At the DFT (LDA) level, 2H-WSe2 (at 1.5 GPa) shows an atomic volume of 18.9 Å³/atom. Experiment gives WSe2 (P63/mmc) at ambient pressure a volume of 20.26 Å³/atom (diffraction).
According to DFT-HSE06, Ti2AgAl3 (P3m1) has a formation energy of -0.11 eV/atom.
At the r2SCAN+D3(BJ) level, TiGeSn2S4Se4 (P1) shows an atomic volume of 23.5 Å³/atom.
According to HSE12s, Ti3Pd5 (P4/mmm) (+1.6% biaxial strain in the (110) plane) has a theoretical electronic band gap of 0.00 eV.
According to DFT (LDA), ZrPt8 (I4/mmm) has a DOS near EF (about ±0.4 eV) of 0.855 states/eV per atom.
At the DFT-r2SCAN level, ordered LiTe0.75S0.25 (P1) shows a formation energy of -0.87 eV/atom.
At the DFT-HSE06 level, ordered Hf0.5Ti0.5GeC2 (P3m1) shows a theoretical electronic band gap of 1.98 eV.
According to rVV10, GaB2N2Sb (P3m1) has a formation energy of 0.18 eV/atom.
At the DFT-HSE06 level, CuAl2-type FeGe2 (+2.4% biaxial strain in the (110) plane) shows a DOS near EF (about ±0.2 eV) of 0.263 states/eV per atom, a spin polarization around the Fermi energy of 23.20 % and a maximum local spin moment of 2.821 μB. Experiment gives unstrained FeGe2 (tetragonal Al2Cu type, I4/mcm) an ordered moment of 1.2 μB (for Fe).
According to DFT-r2SCAN, SnCGeSi5 (Pmm2) has a lowest optical phonon frequency at Γ (imaginary shown as negative) of 76.81 1/cm.
At the DFT-r2SCAN level, ordered Mg0.5Cd0.5S0.25Te0.75 (Cm) (-1.2% biaxial strain in the (001) plane) shows a lowest optical phonon frequency at Γ (imaginary shown as negative) of 32.39 1/cm, an average electronic part of the relative permittivity of 5.771 and a static refractive index n(0) averaged over directions of 2.402.
According to DFT-HSE06, Sc2AsPO6 (R3m) (remark: doubtful: it includes the strain energy of another functional's geometry) has an enthalpy of mixing ΔH_mix from the R3m end members ScAsO3 and ScPO3 of 4.234 meV atom⁻¹.